Computed values

Formula	Space group	Case	experiment	Functional	Remark	Result
ZnGeO2	Pm	-	-	DFT-PBEsol	doubtful	directionally averaged hole effective mass (harmonic mean) 3.030 m0
monoclinic Cd2 In2 N1 O7 Sc2	#6	middle pair	-	DFT-r2SCAN	doubtful: it includes the strain energy of another functional's geometry	pair interaction energy (negative = attractive) 0.106 eV
Zr8C3N5	Cmm2	Nb substituting for Zr (site 2 of 4), 12.5% Nb	-	DFT-PBE	-	a-axis length 6.526 angstrom; b-axis length 9.228 angstrom; unit-cell parameter c 6.527 angstrom; average distance from the dopant site to its 6 nearest neighbors 2.292 angstrom; ΔV_atom/V_atom -1.569 %
trigonal Ca1 Mn2 P2	#164	(11-20) face, 3.7 Å film	-	DFT-PBE	-	total magnetic moment per atom 1.31 μB/atom
tetragonal CoSn2 (cobalt distannide)	#140	(101) face, 8.3 Å film	-	DFT-PBE	-	computed electronic band gap 0.00 eV
monoclinic Al1 As2 In4 Sb3	#8	(010) face, 4.5 Å film	-	DFT-HSE06	-	computed smallest valence-to-conduction band gap at the same k-point 2.105 eV
GaAlN2	P3m1	neutral Ga vacancy, 36-atom cell	-	DFT-PBE	doubtful	M_tot per cell 3 μB
monoclinic Al10 As2 P5 Sb3	#6	-	-	DFT-PBE	doubtful	CBM effective mass 0.28 m0
hexagonal Ba1 H3 N1 O6 Sr1	#174	-	-	PBE+D3(BJ)	-	formation energy -1.63 eV/atom
CoCl2 (cobalt dichloride)	-	neutral Co_Cl in a sheet, 36-atom cell	-	PW91	-	M_tot per cell 36 μB; maximum atom-resolved spin moment 2.526 μB
monoclinic S3 Se3 Th2	#6	-	-	DFT (LDA)	-	atomic volume 26.1 Å³ per atom
cubic Au3 Cd1	#221	(111) face, 9.7 Å film	-	DFT-PBE	-	work function 4.83 eV
monoclinic Ge2 Hf1 Si6 Ti2 Zr1	#5	-	-	LAK	doubtful: it includes the strain energy of another functional's geometry	mixing enthalpy with respect to C2 HfTiGeSi3 and C2 ZrTiGeSi3 0.364 meV per atom
AuCu2Sn3	C2/m	-	-	DFT-PBEsol	-	lowest zone-centre optic mode frequency (negative when imaginary) 33.16 1/cm
trigonal Br1 Cl1 Cu1 Li1	#156	(11-20) face, 9.7 Å film	-	DFT-HSE06	-	computed smallest valence-to-conduction band gap at the same k-point 3.886 eV
rhombohedral Mg1 Se2 Zn1	#160	(11-20) face, 10.2 Å film	-	DFT-PBEsol	-	conduction band minimum below the vacuum level 3.75 eV
monoclinic C1 N1 Nb4	#11	Hf_Nb (next to 3 C), 6.25% Hf	-	DFT-r2SCAN	-	density of states within about 0.4 eV of the Fermi energy 0.405 states/eV per atom
YLuO3	P3m1	(11-20) surface, 3.6 Å film	-	SevenNet-0 (machine-learned potential)	-	E_surf 1.20 J/m^2
TiAl2	Cmmm	-	a = 3.959, b = 12.094 Å (diffraction, on the paper's own axes); TiAl2 (I41/amd): density 3.512 g/cm³ (X-ray density)	DFT-PBE	-	a-axis length 3.931 angstrom; b-axis length 12.15 angstrom; unit-cell parameter c 4.007 angstrom; theoretical density 3.535 g/cc; average nearest-neighbor distance ⟨d_NN⟩ 2.731 angstrom; shortest interatomic distance 2.716 angstrom
ecandrewsite (zinc metatitanate)	-	-	formation enthalpy -309.1 kcal/mol (298 K)	PW91	doubtful: it includes the strain energy of another functional's geometry	formation energy -2.45 eV/atom
GaTe	-	neutral Ga-on-Te antisite in a sheet, 36-atom cell	-	DFT-PBE	doubtful	M_tot per cell 1 μB
monoclinic Al1 In1 P1 Sb1	#6	-	-	PET-OMat-S (machine-learned potential)	-	formation energy -0.20 eV/atom
trigonal Al3 Cu2	#164	(10-10) face, 10.8 Å film	-	DFT-PBE	-	average nearest-neighbor distance ⟨d_NN⟩ 2.478 angstrom; z_max − z_min of the slab's atomic positions 9.649 angstrom; shortest interatomic distance 2.454 angstrom
Ge2SSe	P21/m	sheet, 3 layers	-	SCAN	-	conduction band minimum below the vacuum level 3.62 eV